revPBE predicts that the HfTa$_2$O$_6$(100) surface [I4/mmm, No. 139] (slab thickness = 5.3 Å) (remark: doubtful: it includes the strain energy of another functional's geometry) has a surface energy of 1.39 J/m².

PBE+D3(BJ) gives a freestanding sheet of AgAlCl$_4$ [C2/m, No. 12] (1L) a hole mass (harmonic mean over directions) of 2.242 m_e.

PBE gives the CsKSnCl$_6$(110) surface [F-43m, No. 216] (slab thickness = 11.1 Å) a surface energy of 0.06 J/m².

HSE06 gives the 2H-ScCuO$_2$(11-20) surface (slab thickness = 6.5 Å) a calculated smallest direct gap of 3.465 eV. When bulk ScCuO2 (3-layer polytype, R-3m) is measured, the optical gap is 3.88 eV (powder, UV-vis absorption spectra).

LDA predicts that a neutral Hf vacancy (site 2 of 3) in Hf3Zr2CN4 [Cm] (30-atom cell) has a density of states within about 0.4 eV of the Fermi level of 0.215 states/eV per atom.

PBEsol predicts that the InAlSe$_3$(11-20) surface [R3c, No. 161] (slab thickness = 13.3 Å) has a mean distance to the nearest neighbour of 2.500 Å, a distance between the film's outermost nuclei of 12.97 Å and a shortest distance between two atoms of 2.363 Å.

PBEsol predicts that Si$_5$GeC$_4$ [Cm, No. 8] (remark: doubtful: it includes the strain energy of another functional's geometry) has an energy of mixing from Si3C2 and Ge3C2 in the Cm structure of 70.55 meV/atom.

MACE-MPA-0 (machine-learned potential) predicts that NiAg$_2$Al$_5$ [Pmm2, No. 25] (remark: without LO-TO splitting) has a top optical phonon of 304 cm⁻¹.

PBEsol predicts that CuPt-ordered InAlP$_2$ has a highest zone-centre vibration of the computed cell of 418.1 cm⁻¹.

PBEsol predicts that a freestanding sheet of PtSSe [P3m1, No. 156] (1L) (remark: doubtful) has an ionization potential of 5.56 eV.

PBEsol predicts that Fe3Si [Fm-3m] has a lattice constant a of 5.531 Å. Experiment gives Fe3Si (Fm-3m) a = 5.65 Å (D0_3, powder XRD).

vdW-DF-C09 predicts that InVSe4 [Pmn21] has a density of states within about 0.4 eV of the Fermi level of 0.553 states/eV per atom.

HSE06@PBE predicts that the Ga$_3$P$_2$As(11-20) surface [P3m1, No. 156] (slab thickness = 7.8 Å) has an ionization potential of 5.63 eV.

r2SCAN+SOC predicts that ScInN$_2$ [P4/mmm, No. 123] has a calculated smallest direct gap of 1.160 eV.

PBE gives the neutral V$_{Te}$ defect in Zn$_4$TeSe$_3$ [P-43m, No. 215] (supercell size: 32 atoms, reference: pure elements) a defect formation energy of 2.88 eV.

PBEsol predicts that the YAl$_2$Si$_2$(11-20) surface [P-3m1, No. 164] (slab thickness = 8.4 Å) has a mean distance to the nearest neighbour of 2.563 Å, a distance between the film's outermost nuclei of 6.589 Å and a shortest distance between two atoms of 2.482 Å.